When monoclinic Mg$_5$S$_2$SeTe$_2$ (#8) is calculated with PBEsol+D3(BJ), the volume is 27 Å³ per atom.

We ran vdW-DF on orthorhombic Y$_2$ScInN$_4$ (#65) (4 GPa) and found that its volume is 14 Å³ per atom.

We ran DFT-PBEsol on Cu7In (Fm-3m) and found that its volume is 13 Å³ per atom.

When Rb2Na2MgZn3As4 (Fmm2) (at 1.5 GPa) is calculated with BEEF-vdW, the volume is 25 Å³ per atom.

We ran DFT-r2SCAN on Sr2GeSiN4 (I-4) and found that its volume is 14 Å³ per atom.

We ran PET-MAD-S 1.6 (machine-learned potential) on cubic W$_6$PtAl (#200) and found that its volume is 16 Å³ per atom.

We ran PET-OMat-S (machine-learned potential) on trigonal ZrTi$_3$Sb$_2$P$_2$ (#156) and found that its volume is 19 Å³ per atom.

We ran PET-OMat-S+D3(BJ) (machine-learned potential) on rhombohedral PbSi$_4$C$_5$ (#160) and found that its volume is 12 Å³ per atom.

When tetragonal CdSc$_4$Zr (#123) is calculated with DFT-PBEsol, the volume is 22 Å³ per atom.

When open-framework silicon (Si24) (+0.8% [010] uniaxial strain) is calculated with DFT-PBEsol, the volume is 22 Å³ per atom. Experiment gives unstrained Si (Fd-3m) a volume of 20.02 Å³/atom (diffraction).

When monoclinic strontium titanate (#11) (+3% [001] uniaxial strain) is calculated with PET-MAD-S 1.6+D3(BJ) (machine-learned potential), the volume is 16 Å³ per atom. Experimentally, unstrained SrTiO3 (Pm-3m) has a volume of 11.91 Å³/atom (diffraction).

We ran SevenNet-0 (machine-learned potential) on rhombohedral Sr$_2$BiSbO$_6$ (#148) and found that its volume is 15 Å³ per atom.

We ran TPSS on Cs2MgPbTe4 (I-42m) and found that its volume is 41 Å³ per atom.

When tetragonal beryllium sulfide (#136) (-0.5% [001] uniaxial strain) is calculated with DFT-r2SCAN, the volume is 15 Å³ per atom.

We ran DFT-PBEsol on zinc-blende cadmium telluride (#216) (biaxially strained by -2% in the (111) plane) and found that its volume is 33 Å³ per atom. As measured, unstrained CdTe (F-43m) has a volume of 34.01 Å³/atom (diffraction).

When RhCoP (F-43m) is calculated with DFT-PBEsol, the volume is 12 Å³ per atom.